First-principles data

Within DFT (PBEsol), tetragonal perovskite PbTiO3 (at 2.5 GPa) is found to have a lattice constant a of 3.881 Å, a lattice constant c of 4.042 Å, a density of 8.267 g/cm³, a mean distance to the nearest neighbour of 2.009 Å, a shortest distance from Pb to its first shell of neighbours of 2.533 Å and a longest distance from Pb to its first shell of neighbours of 2.766 Å. In the lab, PbTiO3 (P4mm) at ambient pressure shows a density of 7.78 g/cm³ (ceramic). In the lab, PbTiO3 (tetragonal perovskite, P4mm) at ambient pressure shows a = 3.9 Å (ceramic, 300 K, powder XRD). Ti2TaC2Si (P6_3mc, No. 186) ((0001) in-plane biaxial strain of +0.75%) was studied in DFT (PBE), where its lattice constant a equals 3.116 Å, its lattice constant c equals 17.73 Å, its density equals 7.326 g/cm³, its mean distance to the nearest neighbour equals 2.239 Å, its shortest distance from Ti to its first shell of neighbours equals 2.115 Å and its longest distance from Ti to its first shell of neighbours equals 2.207 Å. Within r2SCAN meta-GGA, HfTiIr2Si4 (Pm) is found to have a lattice constant a of 4.680 Å, a lattice constant b of 3.879 Å, a lattice constant c of 6.483 Å, a density of 10.20 g/cm³, a mean distance to the nearest neighbour of 2.415 Å and a β of the conventional cell of 90.78 °. CaCl2-type CaBr2 was studied in DFT (PBEsol), where its lattice constant a equals 6.506 Å, its lattice constant b equals 6.850 Å, its lattice constant c equals 4.304 Å, its density equals 3.460 g/cm³, its mean distance to the nearest neighbour equals 2.871 Å and its shortest distance from Ca to its first shell of neighbours equals 2.871 Å. Experiment gives it a = 6.584, b = 6.871, c = 4.342 Å (diffraction, on the paper's own axes) and a density of 3.35 g/cm³ (298 K). Within DFT (PBEsol), CdZn3O4 (Pm, No. 6) is found to have a lattice constant a of 5.370 Å, a lattice constant b of 3.300 Å, a lattice constant c of 5.802 Å, a density of 6.017 g/cm³, a mean distance to the nearest neighbour of 1.991 Å and a β of the conventional cell of 90.47 °. MoP (P6_3/mmc, No. 194) (uniaxially strained by +1.5% along [1-100]) was studied in DFT (PBEsol), where its lattice constant a equals 3.237 Å, its lattice constant c equals 12.69 Å, its density equals 7.391 g/cm³, its mean distance to the nearest neighbour equals 2.438 Å, its shortest distance from P to its first shell of neighbours equals 2.434 Å and its longest distance from P to its first shell of neighbours equals 2.457 Å. Experimentally, unstrained MoP (P-6m2) has a density of 7.34 g/cm³. Pb3ZrTi2O9 (Pmm2) (-0.75% uniaxial strain along [100]) was studied in DFT (PBEsol), where its lattice constant a equals 3.934 Å, its lattice constant b equals 11.79 Å, its lattice constant c equals 4.302 Å, its density equals 7.927 g/cm³, its mean distance to the nearest neighbour equals 2.019 Å and its shortest distance from Pb to its first shell of neighbours equals 2.483 Å. wurtzite-derived ZnSiN2 was studied in r2SCAN meta-GGA, where its lattice constant a equals 5.237 Å, its lattice constant b equals 6.257 Å, its lattice constant c equals 5.025 Å, its density equals 4.900 g/cm³, its mean distance to the nearest neighbour equals 1.813 Å and its shortest distance from N to its first shell of neighbours equals 1.735 Å. Experiment gives it a = 5.246, b = 6.28, c = 5.022 Å (powder XRD, on the paper's own axes).